{"compound": "TiZr", "space_group": "No. 164", "system": "2/2 SL", "method": "rev-vdW-DF2", "DOS within ~0.4 eV of EF [states/eV per atom]": 1.288}
{"compound": "Al8AuPt3", "space_group": "No. 221", "method": "PBEsol", "compression modulus [GPa]": 132}
{"compound": "Cl6IrNaRb2", "space_group": "No. 225", "method": "LDA", "average electron effective mass [m_0]": 0.61}
{"compound": "NOSb", "space_group": "No. 9", "system": "biaxially strained by +1% in the (001) plane, cell otherwise fixed", "method": "rev-vdW-DF2", "remark": "doubtful: it relaxed to a cell whose proportions differ from the given one's by over 8%; without LO-TO splitting", "ω_max(Γ) [cm⁻¹]": 736}
{"compound": "CsNaMg2As2", "space_group": "P4mm", "method": "LDA", "calculated energy gap [eV]": 0.8}
{"compound": "Al2Si4W3", "space_group": "No. 5", "method": "HSE06", "remark": "doubtful: it includes the strain energy of another functional's geometry", "formation enthalpy [eV per atom]": -0.3}
{"compound": "As2Ca2KRb", "space_group": "No. 99", "method": "PBEsol", "compression modulus [GPa]": 23}
{"compound": "CaSr3S4", "space_group": "P4/mmm", "system": "+3% biaxial strain in the (100) plane, other dimensions held", "method": "HSE06", "calculated Eg (direct) [eV]": 3.488}
{"compound": "Ba2CdH6", "space_group": "No. 225", "method": "r2SCAN", "a [Å]": 8.173, "volumetric mass density [g/cc]": 4.783, "nearest-neighbor distance averaged over all atoms [Å]": 2.191}
{"compound": "AgBO2", "space_group": "No. 122", "method": "PET-MAD-S 1.6 (machine-learned potential)", "elastic modulus C44 [GPa]": 94.22, "ν (Hill average)": 0.312, "longitudinal sound velocity vl (polycrystalline) [km/s]": 6.806, "transverse sound velocity vt of the polycrystalline aggregate [km/s]": 3.554, "θD from the mean sound velocity [K]": 564.4}
{"compound": "AlGa3AsSb3", "space_group": "Pmm2", "method": "PET-OMAD-S (machine-learned potential)", "isotropic shear modulus μ (Hill approximation) [GPa]": 29.07, "E_VRH [GPa]": 73.51, "ν (Hill average)": 0.265, "empirically predicted hardness HV [GPa]": 4.389, "longitudinal sound velocity vl (polycrystalline) [km/s]": 4.182, "transverse sound velocity vt of the polycrystalline aggregate [km/s]": 2.366}
{"compound": "AsBa3H3Mg3P2", "space_group": "No. 146", "method": "PBEsol", "average volume per atom [Å³/atom]": 21}
{"compound": "BaCa5Ga2O2", "space_group": "No. 139", "method": "SevenNet-l3i5 (machine-learned potential)", "θD from the mean sound velocity [K]": 302.1}
{"compound": "BiCo2GaNb2", "space_group": "No. 122", "method": "r2SCAN", "formation enthalpy [eV per atom]": -0.2}
{"compound": "GaNZr2", "space_group": "No. 194", "method": "PBEsol", "lowest Γ-point phonon frequency excluding acoustic modes (imaginary reported as negative) [cm⁻¹]": 74.82, "phonon contribution to the basal-plane electrical resistivity at 300 K [micro-ohm cm]": 24.56, "phonon contribution to the c-axis resistivity at 300 K [micro-ohm cm]": 26.91, "λ": 0.348, "electron MFP at 300 K [nm]": 7.752}
{"compound": "GeTe2", "space_group": "No. 60", "system": "shear strain of +2.25% between the [100] and [001] directions", "method": "PBEsol", "remark": "without LO-TO splitting", "ω_max(Γ) [cm⁻¹]": 155}
{"compound": "LaO3P", "space_group": "No. 160", "method": "r2SCAN", "direction-averaged hole mass mh (harmonic mean) [m_0]": 1.443}
{"compound": "rhombohedral graphite (C)", "system": "(0001) plane strained biaxially by -0.8%", "method": "LDA", "average volume per atom [Å³/atom]": 8, "lab value": "unstrained C (R-3m): volume 8.74 Å³/atom (diffraction)"}
{"compound": "AsCdPSn", "space_group": "No. 24", "system": "(100) plane strained biaxially by -2%", "method": "r2SCAN", "remark": "without LO-TO splitting", "ω_max(Γ) [cm⁻¹]": 332}
{"compound": "Rb2AuH5", "space_group": "I4mm", "system": "+1.2% biaxial strain in the (001) plane", "method": "r2SCAN", "elastic strain energy [meV atom⁻¹]": 0.383, "mean biaxial stress (tension positive) [GPa]": 0.256}
{"compound": "Ca6S8Zr", "space_group": "No. 225", "method": "MS-B86bl", "calculated Eg (direct) [eV]": 2.552}
{"compound": "Cu2GaSnSr", "space_group": "No. 44", "method": "HSE06", "remark": "without LO-TO splitting", "ω_max(Γ) [cm⁻¹]": 199}
{"compound": "P2Sb2TaTi3", "space_group": "No. 156", "method": "r²SCAN+SOC", "calculated energy gap [eV]": 0.0}
{"compound": "Ge3S8Sn", "space_group": "No. 12", "method": "rVV10", "formation enthalpy [eV per atom]": -0.3}